Compound  Symmetry  Method  Average volume per atom [Å^3/atom]  measured
TlGaAs2  Pmn21  r2SCAN+rVV10  26.0  -
BiSbOS<sub>2</sub>  P2<sub>1</sub>/m  r2SCAN+rVV10  21.1  -
TlBi  P4/mmm  r2SCAN+rVV10  30.9  -
LiAsSe<sub>2</sub>  Cc  HSE06  22.7  volume = 21.74 Å³/atom (100 K, diffraction)
CuTh<sub>2</sub>Te<sub>6</sub>  P2<sub>1</sub>/m  r2SCAN+rVV10  31.2  -
TlBiS2  Fd-3m  r2SCAN  27.0  TlBiS2 (R-3m): volume = 26.59 Å³/atom (295 K, diffraction)
Zr<sub>4</sub>CN<sub>2</sub>S<sub>2</sub>  R-3m  PBE  15.2  -
W<sub>2</sub>O<sub>5</sub>Cl<sub>2</sub>  C2/m  r2SCAN+D4  17.8  -
Ru<sub>3</sub>Rh<sub>3</sub>Ge<sub>8</sub>  I-4  r2SCAN  15.8  -
Cs<sub>2</sub>YAcS<sub>4</sub>  R-3m  r2SCAN  32.2  -
YRhGa<sub>2</sub>  Cmcm  r2SCAN  18.1  -
Ca<sub>3</sub>Sb  P6<sub>3</sub>/m  r2SCAN  35.5  -